{"formula": "BaAg2SiSe4", "sg": "No. 121", "xc": "r²SCAN+rVV10", "heat of formation [eV atom⁻¹]": -0.9}
{"formula": "LaCoGe", "sg": "No. 129", "case": "spin polarization neglected", "xc": "r²SCAN", "heat of formation [eV atom⁻¹]": -0.5}
{"formula": "AlTi4N3 MAX phase", "xc": "GGA-PBEsol", "heat of formation [eV atom⁻¹]": -1.6}
{"formula": "CuSbP2Te6", "sg": "No. 148", "xc": "r²SCAN+rVV10", "heat of formation [eV atom⁻¹]": 0.1}
{"formula": "Eu3InO", "sg": "No. 221", "xc": "r²SCAN+rVV10", "heat of formation [eV atom⁻¹]": -1.6}
{"formula": "Bi2Nb3S6", "sg": "No. 193", "xc": "r²SCAN+rVV10", "heat of formation [eV atom⁻¹]": -1.1}
{"formula": "In31MoTe16Se32", "sg": "No. 8", "xc": "r²SCAN+rVV10", "heat of formation [eV atom⁻¹]": -0.6}
{"formula": "VAg20Au15", "sg": "No. 25", "xc": "r²SCAN", "heat of formation [eV atom⁻¹]": 0.0}
{"formula": "Ti3BeP2", "sg": "No. 62", "xc": "r²SCAN+rVV10", "heat of formation [eV atom⁻¹]": -1.1}
{"formula": "Fe8VO4(PO4)7", "sg": "P1", "xc": "r²SCAN+U", "heat of formation [eV atom⁻¹]": -2.1}
{"formula": "Lu2OsIr3", "sg": "No. 194", "xc": "r²SCAN+rVV10", "heat of formation [eV atom⁻¹]": -0.8}
{"formula": "CdInSbTe", "sg": "Pmm2", "xc": "r²SCAN", "heat of formation [eV atom⁻¹]": -0.4}
{"formula": "ZnMnO3", "sg": "R-3", "xc": "r²SCAN+U", "heat of formation [eV atom⁻¹]": -1.8}
{"formula": "NbRu35", "sg": "No. 187", "case": "spin polarization neglected", "xc": "r²SCAN", "heat of formation [eV atom⁻¹]": 0.0}
{"formula": "CsSbCl4", "sg": "No. 2", "xc": "vdW-DF3-opt2", "heat of formation [eV atom⁻¹]": -1.5}
{"formula": "Sr16Ni15PdO48", "sg": "No. 8", "xc": "r²SCAN+U", "heat of formation [eV atom⁻¹]": -1.9}
{"formula": "Rh4Ge5", "sg": "P-4c2", "xc": "r²SCAN+rVV10", "heat of formation [eV atom⁻¹]": -0.5}
{"formula": "LaAlSi2", "sg": "No. 164", "xc": "r²SCAN", "heat of formation [eV atom⁻¹]": -0.6}
{"formula": "laurionite-type Sr(OH)I", "xc": "r²SCAN", "heat of formation [eV atom⁻¹]": -2.0}
{"formula": "Y2Co2Al", "sg": "No. 71", "xc": "GGA-PBEsol", "heat of formation [eV atom⁻¹]": -0.4}
{"formula": "Nb2Au3", "sg": "I4/mmm", "xc": "r²SCAN", "heat of formation [eV atom⁻¹]": -0.1}
{"formula": "cubic CsCdBr3", "xc": "r²SCAN+rVV10", "heat of formation [eV atom⁻¹]": -1.5, "experiment": "CsCdBr3 (P63/mmc): formation enthalpy = -743 kJ/mol (powder, 298.1 K, solution calorimetry)"}
{"formula": "In2GeTe", "sg": "No. 122", "xc": "r²SCANh", "heat of formation [eV atom⁻¹]": -0.3}
{"formula": "Li2C2O4", "sg": "No. 14", "xc": "r²SCAN+rVV10", "heat of formation [eV atom⁻¹]": -1.7, "experiment": "formation enthalpy = -1375 kJ/mol, or -1.782 eV/atom (powder, 298.15 K, solution calorimetry)"}
{"formula": "Fe3In3Si2", "sg": "No. 2", "xc": "r²SCAN", "heat of formation [eV atom⁻¹]": 0.2}
{"formula": "Fe5Co4Ge", "sg": "No. 166", "xc": "r²SCAN", "heat of formation [eV atom⁻¹]": -0.2}
{"formula": "Sr19Al9N9", "sg": "No. 12", "xc": "r²SCAN+rVV10", "heat of formation [eV atom⁻¹]": -0.5}
{"formula": "WMn2P12", "sg": "No. 15", "xc": "r²SCAN", "heat of formation [eV atom⁻¹]": -0.3}
{"formula": "Mg8ZnBe7Te16", "sg": "I-4", "xc": "HSEsol", "heat of formation [eV atom⁻¹]": -0.7}
{"formula": "CuPtSbS2", "sg": "No. 36", "xc": "HSE06+D3", "heat of formation [eV atom⁻¹]": -0.5}
{"formula": "scheelite-type SrMoO4", "sg": "No. 88", "xc": "HSE", "heat of formation [eV atom⁻¹]": -2.6, "experiment": "formation enthalpy = -1559 kJ/mol (tetragonal)"}
{"formula": "La5Pb3", "sg": "No. 193", "xc": "r²SCAN+rVV10", "heat of formation [eV atom⁻¹]": -0.7, "experiment": "formation enthalpy = -577 kJ/mol (300 K, direct isoperibol calorimetry)"}